Calculated properties

Crystal; Space group; Case; Theory; Remark; Result; lab value
RbV3O8; P21/m; temperature: 300; Boltzmann equation in the hybrid HSE06; -; "direction-averaged lattice thermal conductivity κ_lat at 300 K from the HSE06 phonon BTE 1.19 W/(m·K); HSE06 Boltzmann-transport lattice thermal conductivity κl along the poorest-conducting direction at 300 K 0.49 W/(m·K); anisotropy factor κ_lat(max)/κ_lat(min) at T = 300 K from the BTE with the HSE06 hybrid functional 3.35; mean relative phonon linewidth at 300 K (BTE, HSE06) 3.70 %; proportion of lattice thermal conductivity due to interband phonon tunnelling at 300 K (Boltzmann transport, HSE06) 29.00 %"; -
AlZnSbTe; Pca21; temperature: 300; Boltzmann equation in the hybrid HSE06; -; "direction-averaged lattice thermal conductivity κ_lat at 300 K from the HSE06 phonon BTE 11.06 W/(m·K); HSE06 lattice thermal conductivity along the least conductive direction at 300 K 9.93 W/(m·K); HSE06 anisotropy ratio (max/min) of the lattice thermal conductivity at 300 K 1.26; mean fractional phonon linewidth ⟨Γ/ω⟩ at T = 300 K from HSE06 0.8 %; proportion of lattice thermal conductivity due to interband phonon tunnelling at 300 K (Boltzmann transport, HSE06) 0.71 %"; -
VZrO4; P2/c; temperature: 300; Boltzmann equation in the hybrid HSE06; without scattering by spins; "direction-averaged lattice thermal conductivity κ_lat at 300 K from the HSE06 phonon BTE 8.29 W/(m·K); HSE06 Boltzmann-transport lattice thermal conductivity κl along the poorest-conducting direction at 300 K 5.75 W/(m·K); anisotropy factor κ_lat(max)/κ_lat(min) at T = 300 K from the BTE with the HSE06 hybrid functional 1.78"; -
chalcopyrite GaCuTe2; -; temperature: 300; Boltzmann equation in the hybrid HSE06; -; "direction-averaged lattice thermal conductivity κ_lat at 300 K from the HSE06 phonon BTE 9.91 W/(m·K); HSE06 Boltzmann-transport lattice thermal conductivity κl along the poorest-conducting direction at 300 K 9.73 W/(m·K); anisotropy factor κ_lat(max)/κ_lat(min) at T = 300 K from the BTE with the HSE06 hybrid functional 1.05; mean relative phonon linewidth at 300 K (BTE, HSE06) 1.10 %; proportion of lattice thermal conductivity due to interband phonon tunnelling at 300 K (Boltzmann transport, HSE06) 1.00 %"; thermal conductivity = 8 W/(m K) (polycrystal, 295 K, laser flash with Dulong-Petit heat capacity)
α-ZrS2O8; -; temperature: 300; Boltzmann equation in the hybrid HSE06; -; "direction-averaged lattice thermal conductivity κ_lat at 300 K from the HSE06 phonon BTE 1.32 W/(m·K); HSE06 Boltzmann-transport lattice thermal conductivity κl along the poorest-conducting direction at 300 K 1.13 W/(m·K); anisotropy factor κ_lat(max)/κ_lat(min) at T = 300 K from the BTE with the HSE06 hybrid functional 1.39; mean relative phonon linewidth at 300 K (BTE, HSE06) 6.67 %; proportion of lattice thermal conductivity due to interband phonon tunnelling at 300 K (Boltzmann transport, HSE06) 46.03 %"; -
SrZrB2O6; R-3; temperature: 300; Boltzmann equation in the hybrid HSE06; -; "direction-averaged lattice thermal conductivity κ_lat at 300 K from the HSE06 phonon BTE 4.68 W/(m·K); HSE06 Boltzmann-transport lattice thermal conductivity κl along the poorest-conducting direction at 300 K 3.49 W/(m·K); anisotropy factor κ_lat(max)/κ_lat(min) at T = 300 K from the BTE with the HSE06 hybrid functional 1.51; mean relative phonon linewidth at 300 K (BTE, HSE06) 2.15 %; proportion of lattice thermal conductivity due to interband phonon tunnelling at 300 K (Boltzmann transport, HSE06) 5.92 %"; -
GaTb3Te2; C2/m; temperature: 300; Boltzmann equation in the hybrid HSE06; "without scattering by electrons; metallic, and in good metals electrons carry most of the heat; the lattice part leaves out scattering by electrons, so may be too high"; "direction-averaged lattice thermal conductivity κ_lat at 300 K from the HSE06 phonon BTE 8.37 W/(m·K); HSE06 lattice thermal conductivity along the least conductive direction at 300 K 7.70 W/(m·K); anisotropy factor κ_lat(max)/κ_lat(min) at T = 300 K from the BTE with the HSE06 hybrid functional 1.18"; -
Sc2Si2O7; P21/c; temperature: 300; Boltzmann equation in the hybrid HSE06; -; "direction-averaged lattice thermal conductivity κ_lat at 300 K from the HSE06 phonon BTE 7.81 W/(m·K); HSE06 Boltzmann-transport lattice thermal conductivity κl along the poorest-conducting direction at 300 K 7.30 W/(m·K); anisotropy factor κ_lat(max)/κ_lat(min) at T = 300 K from the BTE with the HSE06 hybrid functional 1.19; mean relative phonon linewidth at 300 K (BTE, HSE06) 1.65 %; proportion of lattice thermal conductivity due to interband phonon tunnelling at 300 K (Boltzmann transport, HSE06) 6.22 %"; Sc2Si2O7 (C2/m): thermal conductivity = 9.3 W/(m K) (polycrystal, 295 K, steady-state thermoreflectance)
Be3ZnTe4; P-43m; temperature: 300; Boltzmann equation in the hybrid HSE06; -; "direction-averaged lattice thermal conductivity κ_lat at 300 K from the HSE06 phonon BTE 25.66 W/(m·K); HSE06 Boltzmann-transport lattice thermal conductivity κl along the poorest-conducting direction at 300 K 25.66 W/(m·K); anisotropy factor κ_lat(max)/κ_lat(min) at T = 300 K from the BTE with the HSE06 hybrid functional 1.00; mean relative phonon linewidth at 300 K (BTE, HSE06) 0.41 %"; -
SrSc2O4; Cmcm; temperature: 300; Boltzmann equation in the hybrid HSE06; -; "direction-averaged lattice thermal conductivity κ_lat at 300 K from the HSE06 phonon BTE 8.29 W/(m·K); HSE06 Boltzmann-transport lattice thermal conductivity κl along the poorest-conducting direction at 300 K 6.65 W/(m·K); anisotropy factor κ_lat(max)/κ_lat(min) at T = 300 K from the BTE with the HSE06 hybrid functional 1.61; mean relative phonon linewidth at 300 K (BTE, HSE06) 2.05 %; proportion of lattice thermal conductivity due to interband phonon tunnelling at 300 K (Boltzmann transport, HSE06) 5.42 %"; -
Y2SiTe; R-3m; temperature: 300; Boltzmann equation in the hybrid HSE06; "without scattering by electrons; metallic, and in good metals electrons carry most of the heat; the lattice part leaves out scattering by electrons, so may be too high"; "direction-averaged lattice thermal conductivity κ_lat at 300 K from the HSE06 phonon BTE 12.49 W/(m·K); HSE06 Boltzmann-transport lattice thermal conductivity κl along the poorest-conducting direction at 300 K 12.24 W/(m·K); anisotropy factor κ_lat(max)/κ_lat(min) at T = 300 K from the BTE with the HSE06 hybrid functional 1.06"; -
Mn3Ca2O8; C2/m; temperature: 300; Boltzmann equation in the hybrid HSE06; without scattering by spins; "direction-averaged lattice thermal conductivity κ_lat at 300 K from the HSE06 phonon BTE 16.51 W/(m·K); HSE06 lattice thermal conductivity along the least conductive direction at 300 K 11.81 W/(m·K); HSE06 anisotropy ratio (max/min) of the lattice thermal conductivity at 300 K 1.74"; -